Within DFT-PBEsol, ZrPd5 (Cmmm) (remark: without LO-TO splitting) is found to have a highest Γ-point phonon frequency of 205 1/cm.

tetragonal Pt6InGe (#121) was studied in MACE-MPA-0 (machine-learned potential) (remark: without LO-TO splitting), where its highest Γ-point phonon frequency equals 196 1/cm.

cubic FeIr7 (#225) was studied in SevenNet-l3i5 (machine-learned potential) (remark: not the ground state; without LO-TO splitting), where its highest Γ-point phonon frequency equals 186 1/cm.

Within DFT (LDA), cubic Pb6SiO8 (#216) (remark: without LO-TO splitting) is found to have a highest Γ-point phonon frequency of 832 1/cm.

Experimentally, unstrained MgSO4 (Pnma) has a highest zone-centre phonon of 1256 cm⁻¹ (powder, Raman spectroscopy). MgSO4 (I-4) (-0.5% uniaxial strain along [001]) was studied in DFT-r2SCAN (remark: without LO-TO splitting), where its highest Γ-point phonon frequency equals 1126 1/cm.

Within DFT-r2SCAN, K2RbTlI4 (P2/m) (remark: without LO-TO splitting) is found to have a highest Γ-point phonon frequency of 116 1/cm.

Within Stillinger-Weber (force field), Cd3HgZn2Te6 (Cm) (+2% biaxial strain in the (100) plane) (remark: without LO-TO splitting) is found to have a highest Γ-point phonon frequency of 257 1/cm.

trigonal CaLaPd2Sb2 (#164) (constrained to the BaLaPd2Sb2 lattice) was studied in PET-OMat-S (machine-learned potential) (remark: without LO-TO splitting), where its highest Γ-point phonon frequency equals 172 1/cm.

Within PET-OMat-S (machine-learned potential), tetragonal NbNi (#123) (remark: without LO-TO splitting) is found to have a highest Γ-point phonon frequency of 233 1/cm.

Within DFT-r2SCAN, tetragonal ordered Mg0.4Cd0.6Te (#119) (under uniaxial strain of +2.4% in the [100] direction) (remark: without LO-TO splitting) is found to have a highest Γ-point phonon frequency of 271 1/cm.

Within r2SCAN+D3(BJ)-ATM, cubic Ba2GaNbO6 (#225) (-3% equibiaxial strain in (111)) (remark: without LO-TO splitting) is found to have a highest Γ-point phonon frequency of 824 1/cm.

Within DFT-HSE06, tetragonal HfTi2InC (#123) (remark: without LO-TO splitting) is found to have a highest Γ-point phonon frequency of 644 1/cm.

Within DFT-r2SCAN, HfTiSi2O8 (C222) (-1.5% uniaxial strain along [010]) (remark: without LO-TO splitting) is found to have a highest Γ-point phonon frequency of 913 1/cm.

SnSiGe2 (P3m1) (+4.5% uniaxial strain along [1-100]) was studied in GFN1-xTB (tight binding) (remark: without LO-TO splitting), where its highest Γ-point phonon frequency equals 343 1/cm.

Within PET-OMAD-S (machine-learned potential), RuPt2Li (P4/mmm) (remark: without LO-TO splitting) is found to have a highest Γ-point phonon frequency of 415 1/cm.

orthorhombic Ir2NiAgAl4 (#65) was studied in DFT-PBEsol (remark: without LO-TO splitting), where its highest Γ-point phonon frequency equals 391 1/cm.

trigonal InGa4AlN6 (#156) was studied in DFT-r2SCAN (remark: without LO-TO splitting), where its highest Γ-point phonon frequency equals 784 1/cm.

Within MACE-MPA-0 (machine-learned potential), NbHfCN (I-4m2) (remark: without LO-TO splitting) is found to have a highest Γ-point phonon frequency of 624 1/cm.

Within SevenNet-l3i5 (machine-learned potential), monoclinic ordered CdSnAs0.5Sb1.5 (#5) (under uniaxial strain of +1.5% in the [100] direction) (remark: without LO-TO splitting) is found to have a highest Γ-point phonon frequency of 183 1/cm.

orthorhombic LaCu (#63) was studied in BEEF-vdW (remark: without LO-TO splitting), where its highest Γ-point phonon frequency equals 135 1/cm.

tetragonal Si3Ge2Sn (#119) (uniaxial ε_[001] = -3.6%, ε⊥ = 0) was studied in DFT-r2SCAN (remark: without LO-TO splitting), where its highest Γ-point phonon frequency equals 479 1/cm.

tetragonal CaHfN2 (#122) was studied in DFT-PBEsol (remark: without LO-TO splitting), where its highest Γ-point phonon frequency equals 763 1/cm.

ZnInAlTe4 (I-4) was studied in DFT-PBEsol (remark: without LO-TO splitting), where its highest Γ-point phonon frequency equals 310 1/cm.

rhombohedral Cu3VS3Se (#160) was studied in DFT-r2SCAN (remark: without LO-TO splitting), where its highest Γ-point phonon frequency equals 446 1/cm.

trigonal SrRuTeO6 (#149) was studied in MACE-MPA-0+D3(BJ) (machine-learned potential) (remark: without LO-TO splitting), where its highest Γ-point phonon frequency equals 600 1/cm.

Within HISS, AlPt2In (Pmm2) (remark: without LO-TO splitting) is found to have a highest Γ-point phonon frequency of 312 1/cm.

Within PET-MAD-S 1.6 (machine-learned potential), orthorhombic W2CuPd3 (#25) (constrained to the W2PtPd3 lattice) (remark: without LO-TO splitting) is found to have a highest Γ-point phonon frequency of 206 1/cm.

Within DFT (LDA), cubic ordered VW0.5Mo0.5 (#225) (at 3 gigapascals) (remark: without LO-TO splitting) is found to have a highest Γ-point phonon frequency of 304 1/cm.

In experiments on unstrained AlB2 (hexagonal AlB2-type, P6/mmm), the highest zone-centre phonon is 980 cm⁻¹ (Raman scattering). AlB2 (P6/mmm) (+1% uniaxial strain along [0001]) was studied in MACE-MPA-0 (machine-learned potential) (remark: without LO-TO splitting), where its highest Γ-point phonon frequency equals 644 1/cm.

Within MACE-MPA-0 (machine-learned potential), orthorhombic ordered Rb0.5Li0.5HI2 (#23) (remark: without LO-TO splitting) is found to have a highest Γ-point phonon frequency of 928 1/cm.

hexagonal SrPt2Zn3 (#191) (sheared by +3.38% between the [11-20] and [1-100] axes) was studied in DFT-r2SCAN (remark: without LO-TO splitting), where its highest Γ-point phonon frequency equals 220 1/cm.

tetragonal CaZnGa3 (#119) was studied in DFT-r2SCAN (remark: without LO-TO splitting), where its highest Γ-point phonon frequency equals 245 1/cm.